First-principles data

## WS$_2$ in P6$_3$/mmc, neutral sulfur vacancy, supercell size: 24 atoms
DFT (LDA) results
computed largest spacing between adjacent energy levels near the Fermi level: 0.287 eV
computed E$_{LUMO}$ − E$_{HOMO}$: 0.287 eV
experiment: undoped WS2 (2H, P63/mmc): band gap 1.3 eV (bulk)

## Al$_2$SeS, neutral selenium vacancy in a sheet, supercell size: 36 atoms
DFT-HSE06 results
computed largest spacing between adjacent energy levels near the Fermi level: 2.066 eV
computed E$_{LUMO}$ − E$_{HOMO}$: 2.066 eV

## MgHgZn$_2$S$_4$ in P3m1
PBE+D3(BJ) results
computed largest spacing between adjacent energy levels near the Fermi level: 1.052 eV
computed E$_{LUMO}$ − E$_{HOMO}$: 1.052 eV

## Zn$_2$SeTe in P3m1, neutral tellurium self-interstitial, supercell size: 36 atoms
DFT-HSE06 results
computed largest spacing between adjacent energy levels near the Fermi level: 1.224 eV
computed E$_{LUMO}$ − E$_{HOMO}$: 1.224 eV
experiment: undoped ZnSe0.5Te0.5 (alloy, F-43m): band gap 2.12 eV

## InGaO$_3$ in P6$_3$/mmc
HSE06@PBE results
computed largest spacing between adjacent energy levels near the Fermi level: 2.858 eV
computed E$_{LUMO}$ − E$_{HOMO}$: 2.858 eV
experiment: InGaO3 (β-Ga2O3 type, C2/m): band gap 3.3 eV (approximate)

## GeSi$_2$N$_4$ in Pm, neutral nitrogen vacancy (site 1 of 8), supercell size: 28 atoms
DFT (LDA) results
remark: doubtful: the moment doesn't fit the electron count, so bands are partly filled on this k-mesh
computed largest spacing between adjacent energy levels near the Fermi level: 1.201 eV
computed E$_{LUMO}$ − E$_{HOMO}$: 0.000 eV

## WMoSe$_2$Te$_2$ in P-6m2
PBE0 results
computed largest spacing between adjacent energy levels near the Fermi level: 1.945 eV
computed E$_{LUMO}$ − E$_{HOMO}$: 1.945 eV

## vacancy-ordered double perovskite Cs2SnCl6 in Fm-3m, neutral Cl vacancy, 36-atom cell
r2SCAN+rVV10 results
computed largest spacing between adjacent energy levels near the Fermi level: 1.856 eV
computed E$_{LUMO}$ − E$_{HOMO}$: 0.595 eV
experiment: undoped Cs2SnCl6 (cubic vacancy-ordered perovskite, Fm-3m): optical gap 4.4 eV (powder, optical absorption)

## tetragonal SiS2 in I-42d
PBE+D3 results
computed largest spacing between adjacent energy levels near the Fermi level: 3.312 eV
computed E$_{LUMO}$ − E$_{HOMO}$: 3.312 eV

## MgCd$_2$ZnO$_4$ in Pm, neutral antisite magnesium on the zinc sublattice, supercell size: 32 atoms
DFT-r2SCAN results
computed largest spacing between adjacent energy levels near the Fermi level: 1.110 eV
computed E$_{LUMO}$ − E$_{HOMO}$: 1.110 eV

## HfZr$_3$O$_8$ in Pmm2, vanadium at the zirconium position (site 2 of 2), substitution level 1/6
RPBE results
computed largest spacing between adjacent energy levels near the Fermi level: 1.999 eV
computed E$_{LUMO}$ − E$_{HOMO}$: 0.176 eV

## Mg$_3$ZnS$_4$ in Cmmm, neutral zinc vacancy, supercell size: 32 atoms
mBJ results
computed largest spacing between adjacent energy levels near the Fermi level: 2.764 eV
computed E$_{LUMO}$ − E$_{HOMO}$: 0.000 eV

## Mg2GeHfO6 in R3, Bi substituting for Hf, 1 in 4
DFT-HSE06 results
computed largest spacing between adjacent energy levels near the Fermi level: 2.622 eV
computed E$_{LUMO}$ − E$_{HOMO}$: 1.252 eV
cell spin magnetic moment: 1 μB
largest local magnetic moment (spin contribution): 0.191 μB

## cubic perovskite CsCdF3 in Pm-3m, Rb substituting for Cs, 1 in 8
PBE0@PBE results
computed largest spacing between adjacent energy levels near the Fermi level: 5.955 eV
computed E$_{LUMO}$ − E$_{HOMO}$: 5.955 eV

## Bi$_2$Sb$_2$S$_3$Se$_3$ in Pm, phosphorus at the sulfur position (site 4 of 6), 8.33% P substitution
PBE+D3(BJ) results
computed largest spacing between adjacent energy levels near the Fermi level: 0.922 eV
computed E$_{LUMO}$ − E$_{HOMO}$: 0.000 eV

## InAlN$_2$ in P3m1
rSCAN results
computed largest spacing between adjacent energy levels near the Fermi level: 1.383 eV
computed E$_{LUMO}$ − E$_{HOMO}$: 1.383 eV
experiment: Al0.5In0.5N (alloy, wurtzite, P63mc): optical gap 2.56 eV (film, sputtered on sapphire, degenerate n-type 10^20-10^21 cm-3, Burstein-Moss shifted)

## InGaAlAs3 in Cm, neutral As vacancy (next to 2 Al, 1 Ga and 1 In), 36-atom cell
PBEsol0 results
remark: doubtful
computed largest spacing between adjacent energy levels near the Fermi level: 1.048 eV
cell spin magnetic moment: 1 μB

## HfZrSi$_2$O$_8$ in I-4m2, germanium at the silicon position (site 1 of 2), substitution level 1/6
DFT-PBE results
computed largest spacing between adjacent energy levels near the Fermi level: 4.642 eV
computed E$_{LUMO}$ − E$_{HOMO}$: 4.642 eV

## MgSiO$_3$ in C2/m
LAK results
computed largest spacing between adjacent energy levels near the Fermi level: 5.845 eV
computed E$_{LUMO}$ − E$_{HOMO}$: 5.845 eV
experiment: MgSiO3 (enstatite, Pbca): band gap 8.8 eV (300 K, normal-incidence specular reflectance)

## CdHgZn$_2$S$_4$ in P3m1, +2.4% biaxial strain in the (0001) plane
AM05 results
computed largest spacing between adjacent energy levels near the Fermi level: 0.968 eV
computed E$_{LUMO}$ − E$_{HOMO}$: 0.968 eV

## RuTeSe in Pmn21
DFT-PBEsol results
computed largest spacing between adjacent energy levels near the Fermi level: 0.470 eV
computed E$_{LUMO}$ − E$_{HOMO}$: 0.470 eV

## Na$_2$LiRh$_3$O$_6$ in C2/m, neutral sodium vacancy, supercell size: 36 atoms
HSE03 results
computed largest spacing between adjacent energy levels near the Fermi level: 2.581 eV
computed E$_{LUMO}$ − E$_{HOMO}$: 0.000 eV
cell spin magnetic moment: 1 μB
largest local magnetic moment (spin contribution): 0.146 μB

## rhombohedral Al$_4$C$_3$, neutral carbon vacancy (6-fold site), supercell size: 49 atoms
optB88-vdW results
computed largest spacing between adjacent energy levels near the Fermi level: 0.564 eV
computed E$_{LUMO}$ − E$_{HOMO}$: 0.280 eV
experiment: undoped Al4C3 (R-3m): band gap 2.3 eV (single crystal, optical absorption)

## HfSnO$_4$ in Cmmm, neutral oxygen vacancy (next to 2 Hf and 1 Sn), supercell size: 24 atoms
DFT-PBEsol results
computed largest spacing between adjacent energy levels near the Fermi level: 2.132 eV
computed E$_{LUMO}$ − E$_{HOMO}$: 2.132 eV

## GeSi$_7$ in Pm
HSE06@PBE results
computed largest spacing between adjacent energy levels near the Fermi level: 0.841 eV
computed E$_{LUMO}$ − E$_{HOMO}$: 0.841 eV

## InAl2P3 in P3m1, Sn substituting for In, under -2.4% of biaxial strain in the (0001) plane ({111} on the underlying cubic axes), 1 in 4
DFT-PBE results
computed largest spacing between adjacent energy levels near the Fermi level: 1.024 eV
computed E$_{LUMO}$ − E$_{HOMO}$: 0.000 eV

## As$_2$Se$_3$, free-standing 2D crystal
HSEsol results
computed largest spacing between adjacent energy levels near the Fermi level: 1.208 eV
computed E$_{LUMO}$ − E$_{HOMO}$: 1.208 eV

## GaS, tellurium at the sulfur position in a sheet, substitution level 1/18
DFT-PBE results
computed largest spacing between adjacent energy levels near the Fermi level: 2.213 eV
computed E$_{LUMO}$ − E$_{HOMO}$: 2.213 eV

## MgZnSi2N4 in Pc, C substituting for N (site 4 of 4), 1 in 16
PBEsol0 results
computed largest spacing between adjacent energy levels near the Fermi level: 2.738 eV
computed E$_{LUMO}$ − E$_{HOMO}$: 2.654 eV
cell spin magnetic moment: 1 μB
largest local magnetic moment (spin contribution): 0.350 μB

## CdHgZn2Se2S2 in Pm, Bi substituting for Hg, 1 in 4
DFT-r2SCAN results
computed largest spacing between adjacent energy levels near the Fermi level: 1.211 eV
computed E$_{LUMO}$ − E$_{HOMO}$: 0.000 eV

## Li$_5$SbO$_5$ in C2/m, neutral lithium vacancy (site 1 of 3), supercell size: 44 atoms
r2SCANh results
computed largest spacing between adjacent energy levels near the Fermi level: 4.266 eV
computed E$_{LUMO}$ − E$_{HOMO}$: 0.000 eV

## KLiMnO$_2$ in C2/m
PBE+U results
computed largest spacing between adjacent energy levels near the Fermi level: 1.296 eV
computed E$_{LUMO}$ − E$_{HOMO}$: 1.296 eV